First-principles data

* AuCu3-type LuPd3: DFT-r2SCAN atomic volume 16.6 A^3/atom; vs lab value: volume = 16.35 Å³/atom (diffraction)
* Li2SnSe3 [Cc, no. 9]: DFT-r2SCAN atomic volume 25.8 A^3/atom; vs lab value: volume = 25.08 Å³/atom (173 K, diffraction)
* CsEr2Cu3S5 [Cmcm, no. 63]: HSEsol atomic volume 20.2 A^3/atom; vs lab value: volume = 21.11 Å³/atom (diffraction)
* Bi2OSe2 [C2/m]: r2SCAN+rVV10 atomic volume 25.3 A^3/atom
* Mg4ZnSe5 [Cmc21, no. 36]: DFT-r2SCAN atomic volume 25.6 A^3/atom
* Tl2VF4 [I4/mmm]: DFT-r2SCAN atomic volume 17.1 A^3/atom
* ruthenium diboride [Pmmn, no. 59]: DFT-r2SCAN atomic volume 9.0 A^3/atom; vs lab value: volume = 8.97 Å³/atom (diffraction)
* Nd2Y [R-3m, no. 166]: DFT-r2SCAN atomic volume 35.4 A^3/atom
* Cs2Pd3Bi2 [C2/m, no. 12]: r2SCAN+rVV10 atomic volume 31.0 A^3/atom
* lead metaantimonate [P-31m, no. 162]: DFT-r2SCAN atomic volume 14.8 A^3/atom; vs lab value: volume = 14.54 Å³/atom (diffraction)
* Sr4V4O11 [Pm, no. 6]: DFT-r2SCAN atomic volume 12.3 A^3/atom
* Ag5Zn4 [I4/mmm, no. 139]: DFT-r2SCAN atomic volume 15.8 A^3/atom